Computed values

With DFT-r2SCAN, we obtain for CsCl-type CoAl (biaxially strained by +1% in the (110) plane) a density of states within about 0.2 eV of the Fermi energy of 0.371 states/eV per atom, a Fermi velocity averaged over the Fermi surface of 3.167 10⁵ m/s, a strain energy Es of 3.042 meV/atom and an average of the two in-plane principal stresses (tension taken as positive) of 4.241 GPa.

With DFT-PBEsol, we obtain for Fe2PtCo [#47] a density of states within about 0.2 eV of the Fermi energy of 1.075 states/eV per atom, a Fermi velocity averaged over the Fermi surface of 2.948 10⁵ m/s, a spin polarization near the Fermi level of -53.30 % and a maximum site-projected spin moment of 2.659 μ_B.

Calculations on MnFe3B4 [#6] with DFT-r2SCAN yield a magnetic moment of 0.9 μB/atom.

With vdW-DF, we obtain for Sr2ZrRuO6 [#87] (using the Sr2HfZrO6 cell parameters) a density of states within about 0.2 eV of the Fermi energy of 0.316 states/eV per atom, a spin polarization near the Fermi level of -99.26 % and a maximum site-projected spin moment of 1.365 μ_B.

Calculations on GePb2C2 [#160] with DFT-PBEsol yield a formation enthalpy of 0.9 eV per atom.

With DFT-PBE, we obtain for NbBGe2 [#160] (using the VBGe2 cell parameters) a calculated band-gap energy of 0.0 eV.

Calculations on Mn6Ga5Si2 [#189] with DFT-PBE yield an atomic volume of 15 Å3/atom.

With rev-vdW-DF2, we obtain for Lu2AuAlSe5 [#156] (pressurized to 1 GPa) an atomic volume of 23 Å3/atom.

Calculations on Nb2O5 [#59] with DFT (LDA) yield an energy relative to the Pbam phase of -118.4 meV/atom.

With PBE+rVV10L, we obtain for ScYGa2N4 [#160] (using the ScInGa2N4 cell parameters) a calculated band-gap energy of 0.7 eV.

Calculations on ordered W0.5Mo0.5Se2 [#187] (biaxially strained by +1.6% in the (0001) plane, cell otherwise fixed) with GFN1-xTB (tight binding) (remark: doubtful: it relaxed to a cell whose proportions differ from the given one's by over 8%; without LO-TO splitting) yield a highest optical phonon frequency at Γ of 298 cm^-1.

Calculations on ordered In0.75Ga0.25S [#121] with PW91 yield a calculated band-gap energy of 0.0 eV.

Calculations on MgZn3O4 [Amm2] (+2% uniaxial strain along [100]) with DFT-PBE yield a hole effective mass (harmonic mean over directions) of 0.755 m0.

With DFT-PBEsol, we obtain for Mg2CdZnO4 [P3m1] (P3m1 order with 30% unlike pairs) (remark: doubtful: it includes the strain energy of another functional's geometry) a total energy with respect to the P3m1 configuration with 20% unlike-atom pairs of 2.750 meV/atom.

Calculations on MoSeTe [#187] (biaxially strained by -1.2% in the (0001) plane) with HSE03 yield a calculated Eg (direct) of 0.933 eV.

Calculations on ordered MoReS3.5Se0.5 [#156] with DFT-PBE (remark: doubtful: it includes the strain energy of another functional's geometry) yield a formation enthalpy of -0.6 eV per atom.

With DFT (LDA), we obtain for TaNb2P3 [#164] a density of states within about 0.2 eV of the Fermi energy of 0.728 states/eV per atom.

Calculations on ordered LiTa0.5Nb0.5O3 [#146] with DFT-PBE yield a calculated Eg (direct) of 4.116 eV.

With PET-OMat-S (machine-learned potential), we obtain for LiCaP [#189] a K0 of 49 GPa.

With r²SCAN+rVV10, we obtain for NbReS4 [#187] (pressurized to 6 GPa) an atomic volume of 17 Å3/atom.

With DFT-PBE, we obtain for InB2AlP4 [Amm2] a hole effective mass (harmonic mean over directions) of 0.279 m0.

With PBE+D3(BJ), we obtain for ordered AlSe0.25S0.75 [#156] (remark: without LO-TO splitting) a highest optical phonon frequency at Γ of 492 cm^-1.

Calculations on 1T-HfSe2 [P-3m1] (+3% biaxial strain in the (0001) plane, other dimensions held) with DFT (LDA) (remark: without LO-TO splitting) yield a highest optical phonon frequency at Γ of 205 cm^-1.

Calculations on Ta2O5 [#59] (pressurized to 12 GPa) with DFT-PBE (remark: doubtful) yield a minimum first-shell distance around Ta of 1.884 angstrom.

Calculations on TiZrSe4 [Imma] with DFT-PBEsol yield a formation enthalpy of -1.2 eV per atom.

Calculations on rhombohedral LaAlO3 [#167] (pressurized to 9 GPa) with DFT-HSE06 yield a calculated Eg (direct) of 5.389 eV. In the lab, LaAlO3 (R-3c) at ambient pressure shows a band gap of 5.6 eV (single crystal, optical measurement).

Calculations on Ti2PtCu [#99] with MACE-MPA-0 (machine-learned potential) yield a Voigt–Reuss–Hill shear modulus of 62.03 GPa, an E_Hill of 163.8 GPa, a c11 of 191.2 GPa, a c12 of 146.6 GPa, a c13 of 119.6 GPa and a c33 of 216.6 GPa.

With PET-OMAD-S+D3(BJ) (machine-learned potential), we obtain for SnWO5 [#6] ([001]–[010] shear strain: +1.5%) a shearing stress (τ) of 0.633 GPa.

Calculations on SrZrO3 [#74] with DFT-PBEsol yield a calculated band-gap energy of 3.5 eV.

With EAM (force field), we obtain for Ta3WMo3 [#160] a c44 of 93.86 GPa, a ν_VRH of 0.314, a speed of sound (longitudinal, polycrystalline) of 5.021 km s⁻¹, a vt (polycrystal) of 2.615 km s⁻¹ and a Debye characteristic temperature from elastic data of 341.4 K.

Calculations on WNi4 [I4/m] with DFT-PBEsol yield an atomic volume of 11 Å3/atom. Experiment gives it a volume of 11.67 Å³/atom (diffraction).

Calculations on Sn3CdMgSe5 [Cm] with DFT (LDA) yield an atomic volume of 24 Å3/atom.